| crystal | symmetry | system | experiment | method | remark | highest zone-center phonon frequency [cm⁻¹] |
|---|---|---|---|---|---|---|
| MgNbVO2F8 | Cm | +2.4% uniaxial strain along [100] | - | r²SCAN+D3(BJ) | without LO-TO splitting | 1122 |
| tetragonal Pb2Ru | I4/mcm | under 1.5 GPa pressure | - | PBEsol | without LO-TO splitting | 188 |
| monoclinic TaRbSCl4 | C2 | biaxially strained by -1% in the (010) plane | - | PBEsol | without LO-TO splitting | 466 |
| ScGaN2 | Cm | -1% uniaxial strain along [010] | - | PET-OMAD-S (machine-learned potential) | without LO-TO splitting | 684 |
| trigonal ordered Hf0.5Ti0.5SnC2 | P3m1 | - | - | r²SCAN+D3(BJ) | without LO-TO splitting | 744 |
| tetragonal ordered Si0.125Ge0.875 | P-4m2 | uniaxial strain ε = -2% along [110] | - | HSE06 | without LO-TO splitting | 408 |
| tetragonal ordered In0.4Al0.6As | I-4m2 | at the lattice parameters of Ga2Al3As5 | - | PBEsol | without LO-TO splitting | 396 |
| orthorhombic Zn3STe2 | Imm2 | - | - | BEEF-vdW | without LO-TO splitting | 276 |
| KNbO3 | Amm2 | +3.38% shear strain between [001] and [100] | unstrained KNbO3 (orthorhombic perovskite, Amm2): highest zone-centre phonon = 600 cm⁻¹ (ceramic, 300 K, Raman) | PBEsol | without LO-TO splitting | 587 |
| tetragonal Zn5Ni4Cu | P4/mmm | - | - | MACE-MPA-0 (machine-learned potential) | without LO-TO splitting | 230 |
| MgZrRuAu | P4mm | - | - | PET-OMat-S (machine-learned potential) | without LO-TO splitting | 304 |
| tetragonal ordered Co2Ge0.5Si0.5 | P4/mmm | at the lattice parameters of Pt4GeSi | - | PBEsol | without LO-TO splitting | 286 |
| tetragonal Pb3CGe2 | I-4m2 | - | - | r2SCAN | without LO-TO splitting | 402 |
| trigonal BaSbAsO6 | P312 | under 8 GPa pressure | - | HSE06 | without LO-TO splitting | 752 |
| cubic MoBaO3 | - | - | - | SG4 | without LO-TO splitting | 560 |
| monoclinic ordered Ge0.25Si0.75 | P2/m | biaxially strained by -1.5% in the (010) plane | Ge0.25Si0.75 (diamond-type random alloy, Fd-3m): highest zone-centre phonon = 502 cm⁻¹ (film, 300 K, Raman scattering) | Tersoff (force field) | without LO-TO splitting | 548 |
| WC-type MoN | - | [11-20]–[0001] shear strain: +1.2% | - | PET-OMat-S (machine-learned potential) | without LO-TO splitting | 434 |
| tetragonal Sc2S | P4/nmm | biaxially strained by +1.5% in the (100) plane | - | PBEsol | without LO-TO splitting | 368 |
| ilmenite NbLiO3 | - | biaxially strained by +2% in the (11-20) plane | unstrained NbLiO3 (R-3): highest zone-centre phonon = 738 cm⁻¹ (powder, Raman scattering) | r2SCAN | without LO-TO splitting | 786 |
| monoclinic AlCd4Ir4B | C2/m | - | - | r2SCAN | without LO-TO splitting | 692 |
| orthorhombic ordered MgZn0.5Cd0.5HfO4 | Imm2 | at the lattice parameters of Mg2ZnCdPt2O8 | - | r2SCAN | without LO-TO splitting | 740 |
| Ge-III | - | biaxially strained by +3% in the (001) plane | unstrained Ge (diamond cubic, Fd-3m): highest zone-centre phonon = 300.5 cm⁻¹ (300 K, micro-Raman spectroscopy) | PBEsol | without LO-TO splitting | 265 |
| rhombohedral ordered Mg0.5Cd0.5S0.5Te0.5 | R3m | - | - | r2SCAN | without LO-TO splitting | 268 |
| rhombohedral ordered InP0.25As0.25Sb0.5 | R3m | under 0.5 GPa pressure | - | MACE-MPA-0+D3(BJ) (machine-learned potential) | without LO-TO splitting | 293 |
| monoclinic ordered Mg0.6Zn0.4O | C2/m | biaxially strained by +0.75% in the (010) plane | - | MACE-MPA-0 (machine-learned potential) | without LO-TO splitting | 517 |
| ZnSnO3 | R32 | - | - | PBEsol | without LO-TO splitting | 644 |
| orthorhombic Ru7Mo | Cmm2 | - | - | PBEsol | without LO-TO splitting | 258 |
| tetragonal Ga5NiLa | P4/mmm | - | - | GAM | without LO-TO splitting | 225 |
| monoclinic InAgTe2O8 | C2/m | - | - | HSE06 | without LO-TO splitting | 876 |
| HgPb2Sn2Te5 | Imm2 | - | - | PBEsol | without LO-TO splitting | 118 |
| LaAs2O4Br | P4/mmm | - | - | vdW-DF-cx | without LO-TO splitting | 524 |
| HfAg2Zn | Fm-3m | - | - | MACE-MPA-0 (machine-learned potential) | without LO-TO splitting | 137 |